DFT results

Crystal & Space group & System & Method & Remark & Result & measured \\
\hline
rutile vanadium dioxide & #136 & - & LDA & - & average DOS within approximately ±0.2 eV of the Fermi level 0.683 states/eV per atom; electron spin polarization in an energy window around E$_{F}$ 42.20 %; largest on-site spin moment 0.812 Bohr magnetons & - \\
Zn4S3Te & P3m1 & - & WC & - & computed energy gap 0.2 eV & - \\
Co$_{3}$Ni & #10 & - & r2SCAN & doubtful: it includes the strain energy of another functional's geometry & heat of formation 0.0 eV atom⁻¹ & - \\
BiSb & P4/mmm & started as Pm & r2SCAN & doubtful & Fermi-surface average of v$_{F}$ 13.27 10⁵ m/s & - \\
ordered CuIn$_{0.5}$Ga$_{0.5}$Se$_{2}$ & #82 & uniaxial strain ε = +4.5% along [001] & PET-OMat-S (machine-learned potential) & - & volume 24 Å^3/atom & - \\
WMnZnAl$_{9}$ & #187 & - & PBE & - & average DOS within approximately ±0.4 eV of the Fermi level 0.442 states/eV per atom; electron spin polarization in an energy window around E$_{F}$ -11.73 %; largest on-site spin moment 1.599 Bohr magnetons & - \\
Ru$_{2}$SnSeS$_{2}$ & #7 & - & PBE & - & computed energy gap 0.0 eV & - \\
face-centered cubic copper & - & - & PBEsol & - & average DOS within approximately ±0.2 eV of the Fermi level 0.296 states/eV per atom; Fermi-surface average of v$_{F}$ 10.97 10⁵ m/s & - \\
TiMoSi2 & Pmm2 & - & r2SCAN & - & volume 15 Å^3/atom & - \\
Pt2Pd2GeSi3 & Pm & - & r2SCAN & doubtful: it includes the strain energy of another functional's geometry & heat of formation -0.6 eV atom⁻¹ & - \\
GeSi$_{2}$N$_{4}$ & #9 & (010) biaxial strain, ε = -1% & PBE & - & computed energy gap 3.2 eV & - \\
Ba2SnTiO6 & Amm2 & +0.5% uniaxial strain along [001] & PBEsol & - & volume 13 Å^3/atom & - \\
ordered Cd$_{0.5}$Zn$_{0.5}$SiS$_{3}$ & #146 & - & GLLB-SC & - & m$_{h}$* (harmonic average over directions) 0.653 m0 & - \\
zinc-blende mercury telluride & - & lattice parameters set to CdTe values & PBE & - & mean distance to the closest neighbouring atom 2.867 Å; average distance from the Hg site to its 4 nearest neighbors 2.867 Å & - \\
ordered Cd$_{0.8}$Mg$_{0.2}$S$_{0.6}$Te$_{0.4}$ & #107 & - & MACE-MPA-0 (machine-learned potential) & - & heat of formation -0.5 eV atom⁻¹ & - \\
SRO & #12 & - & TPSS & - & average DOS within approximately ±0.4 eV of the Fermi level 0.612 states/eV per atom & - \\
rhombohedral Cr2Se3 & R-3 & +2.4% biaxial strain in the (0001) plane, other dimensions held & r2SCAN & - & largest on-site spin moment 3.272 Bohr magnetons & unstrained Cr2Se3 (R-3): ordered moment 2.6 μB (for Cr, 6.5 K, quoted from the magnetic structure study of Adachi et al.) \\
YFe$_{4}$Al$_{8}$ & #139 & (001) biaxial strain, ε = +1.6% & PBEsol & - & lattice strain Δd/d$_{0}$ of the (001) planes -0.596 % & - \\
boron nitride & #216 & (001) biaxial strain, ε = -2.4% & PBE & - & total (electronic + ionic) dielectric constant 7 & unstrained BN (cubic, F-43m): static permittivity 7.1 (300 K, IR reflectivity) \\
Sc$_{2}$AlN$_{3}$ & #164 & uniaxial strain ε = -1% along [11$\bar{2}$0] & r2SCAN & - & volume 10 Å^3/atom & - \\
Zr$_{3}$GeO$_{8}$ & #12 & lattice parameters set to Sn$_{3}$GeO$_{8}$ values & PBE+rVV10L & - & m$_{h}$* (harmonic average over directions) 2.110 m0 & - \\
Al$_{3}$Si$_{6}$N$_{11}$ & #100 & - & PBE+rVV10L & doubtful & electron band mass 0.38 m0 & - \\
InAl$_{2}$P$_{3}$ & #36 & - & PBE & - & volume 22 Å^3/atom & - \\
W3S4Se2 & - & sheet, -1.5% uniaxial strain along a shortest lattice vector & PBEsol & - & energy relative to the unstrained structure 3.121 meV per atom; uniaxial stress as force per unit width (positive for tension) -2.248 N/m & - \\
MgZnTe2 & R3m & - & PBE & - & volume 32 Å^3/atom & - \\
SnGe$_{2}$O$_{6}$ & #21 & at p = 2.5 GPa & r2SCAN & - & a-axis lattice constant 5.439 Å; cell parameter along the b axis 9.588 Å; c 6.133 Å; crystallographic density D$_{x}$ 3.738 g cm⁻³; mean distance to the closest neighbouring atom 1.745 Å; average distance from the Ge site to its 4 nearest neighbors 1.723 Å & - \\
ordered SnS$_{0.5}$Se$_{1.5}$ & #156 & - & GW (G0W0 from PBE) & - & computed energy gap 1.0 eV & - \\
ordered Ge$_{0.5}$Si$_{2.5}$N$_{4}$ & #6 & - & PBEsol & - & electron band mass 0.47 m0 & - \\
hexagonal Ti$_{3}$Sn & - & at p = 6 GPa & WC & - & computed energy gap 0.0 eV & - \\
MgSc$_{2}$N$_{2}$F$_{2}$ & #216 & - & SevenNet-0 (machine-learned potential) & - & incompressibility 96 GPa & - \\
ordered Sn$_{0.25}$Ge$_{0.75}$Se$_{0.75}$Te$_{0.25}$ & #6 & strained +3.6% in shear between [100] and [010] & SCAN & doubtful & electron band mass 0.23 m0 & - \\
Mn$_{2}$PtNi & #47 & (001) biaxial strain, ε = +1.5% & LDA & doubtful & lowest optical phonon frequency at Γ (imaginary shown as negative) 111.9 cm-1 & - \\